{"formula": "Li2 O2 Zn1", "sg": "P21/c", "xc": "vdW-DF-cx", "hole effective mass (harmonic mean over directions) [m_0]": 1.097}
{"formula": "Hf2 K1 La1 O6", "sg": "P4/mmm", "xc": "r2SCAN+D3(BJ)-ATM", "remark": "doubtful", "hole effective mass (harmonic mean over directions) [m_0]": 1.632}
{"formula": "3R-WS2", "case": "ε_biax = -3.6% in the (0001) plane", "xc": "MS2", "hole effective mass (harmonic mean over directions) [m_0]": 0.817, "experiment": "WS2 (single-layer 2H, P63/mmc): hole mass = 0.45 m_e (monolayer, doped, 85 K, ARPES)"}
{"formula": "Pb6 S7 Sn1", "sg": "R-3m", "xc": "DFT-PBE", "remark": "doubtful", "hole effective mass (harmonic mean over directions) [m_0]": 0.129}
{"formula": "Zr3PtS8", "sg": "R-3m", "case": "-3% biaxial strain in the (11-20) plane, other dimensions held", "xc": "DFT-r2SCAN", "hole effective mass (harmonic mean over directions) [m_0]": 0.539}
{"formula": "Cs2 F6 Pd1", "sg": "Fm-3m", "case": "-1% axial strain in the [111] direction", "xc": "DFT-r2SCAN", "remark": "doubtful", "hole effective mass (harmonic mean over directions) [m_0]": 5.608}
{"formula": "zinc blende InP", "sg": "F-43m", "case": "ε_biax = +2% in the (001) plane", "xc": "SCAN", "hole effective mass (harmonic mean over directions) [m_0]": 0.105, "experiment": "unstrained InP (F-43m): hole mass = 0.4 m_e (averaged)"}
{"formula": "GaInAl2N4", "sg": "P4/mmm", "xc": "AM05", "remark": "doubtful", "hole effective mass (harmonic mean over directions) [m_0]": 0.436}
{"formula": "HgTiO3", "sg": "R-3c", "case": "-1% uniaxial strain along [1-100]", "xc": "DFT-PBEsol", "hole effective mass (harmonic mean over directions) [m_0]": 3.457, "total energy per atom referenced to zero strain [meV atom⁻¹]": 0.862, "stress along the uniaxial loading direction (positive for tension) [GPa]": -2.292}
{"formula": "Ge3 Ru2", "sg": "P-4c2", "case": "ε_biax = -0.75% in the (001) plane", "xc": "DFT (LDA)", "hole effective mass (harmonic mean over directions) [m_0]": 0.260, "total energy per atom referenced to zero strain [meV atom⁻¹]": 2.011, "direction-averaged in-plane stress σ_ip (positive for tension) [GPa]": -2.696}
{"formula": "BaAl2B2O7", "sg": "R32", "case": "-1.5% biaxial strain in the (0001) plane", "xc": "revPBE+D3", "remark": "doubtful", "hole effective mass (harmonic mean over directions) [m_0]": 5.532}
{"formula": "B1 In1 N2", "sg": "P3m1", "xc": "PW91", "hole effective mass (harmonic mean over directions) [m_0]": 0.391}